DFT results

- BaCaAg2Te2F2 (P4mm): PBEsol elastic Debye temperature θ$_{D}$ 213.3 K
- In$_{4}$AlP$_{5}$ (I$\bar{4}$m2, #119): MACE-MPA-0+D3(BJ) (machine-learned potential) bulk modulus 79 GPa
- NbW$_{4}$Mo (C2/m, #12), +3% uniaxial strain along [010], other dimensions held: PBEsol (remark: without LO-TO splitting) highest-frequency Γ mode without LO–TO splitting 260 cm⁻¹
- BaMgC$_{2}$O$_{6}$ (R$\bar{3}$, #148), on the lattice of SrMgC2O6: r²SCAN theoretical energy band gap 4.9 eV
- MoGeO$_{2}$ (C2/m, #12), -1% biaxial strain in the (010) plane: HSE06 volume 11 Å³ per atom
- Sr3Fe2O5 (Immm), at 4 GPa: LDA+U density of states N(E) averaged over approximately E$_{F}$ ± 0.2 eV 0.090 states/eV per atom, spin polarization near the Fermi level 56.80 %, maximum local spin moment 3.659 μB [measured: Sr3Fe2O5 (Immm): ordered moment = 2.76 μB (for Fe, at 1.4 K, by neutron diffraction, on a powder)]
- CuAl3As2Se2 (P-4m2), on the lattice of CuAl3As2Te2: r²SCAN mean nearest-neighbour (NN) spacing 2.530 Å, ⟨d⟩ from the Se site to its 4 NNs 2.533 Å
- Cu$_{2}$GaAlO$_{4}$ (P$\bar{3}$m1, #164): r²SCAN (remark: doubtful: two programs disagree under PBEsol) directionally averaged hole effective mass (harmonic mean) 4.146 m0
- GaAsO$_{3}$ (R3m, #160): HSE06 theoretical minimum direct band gap 5.336 eV, directionally averaged hole effective mass (harmonic mean) 1.942 m0
- Pb$_{2}$CaMoO$_{6}$ (C2/m, #12), on the lattice of Ba2CaMoO6: r²SCAN (remark: without LO-TO splitting) highest-frequency Γ mode without LO–TO splitting 737 cm⁻¹
- CsRbSbF$_{5}$ (Amm2, #38): PBEsol CBM effective mass 1.17 m0
- MoPd$_{3}$ (I4/mmm, #139): AM05 theoretical energy band gap 0.0 eV
- Ni$_{2}$GaSi (P4/mmm, #123): PBEsol enthalpy of formation -0.5 eV per atom
- HfAu$_{3}$S$_{4}$ (P$\bar{4}$3m, #215): HSE06 lowest q = 0 optical phonon frequency ν$_{opt}$ (minus sign if imaginary) -30.68 cm⁻¹
- LiRh2Ge (Immm): r²SCAN lattice parameter a 4.144 Å, b 4.145 Å, cell parameter along the c axis 5.857 Å, ρ 9.420 g/cm³, mean nearest-neighbour (NN) spacing 2.537 Å, mean interatomic distance between germanium and its 8 nearest neighbouring atoms 2.537 Å
- Al5P2AsN2 (I-4m2), at 1.5 GPa: r²SCAN (remark: doubtful: two programs disagree under PBEsol) optical anisotropy Δn (n$_{e}$ − n$_{o}$) 0.096